Calculated properties

silver zinc tin sulfide (Ag2ZnSnS4) (Ama2) | MACE-MPA-0 (machine-learned potential) | cell volume per atom: 24 Å³/atom
YAP (yttrium orthoaluminate), +0.5% equibiaxial strain in (001) | hybrid DFT (HSE06) | cell volume per atom: 10 Å³/atom; vs measured: unstrained YAlO3 (P63/mmc): volume 12.34 Å³/atom (diffraction)
Pb3ZrTi2O9 (Cmmm), at 6 GPa | LAK | cell volume per atom: 13 Å³/atom
Ge6SnTe8 (R-3) | rev-vdW-DF2 | cell volume per atom: 30 Å³/atom
W4S2Te3Se3 (Pm) | rVV10 | cell volume per atom: 23 Å³/atom
ordered In0.875Ga0.125P0.25As0.75 (Pmm2) | DFT-PBEsol | cell volume per atom: 27 Å³/atom
CdHgSe2 (Fd-3m) | DFT-PBEsol | cell volume per atom: 23 Å³/atom
MgCdBeZnS4 (I-4) | DFT (r2SCAN) | cell volume per atom: 20 Å³/atom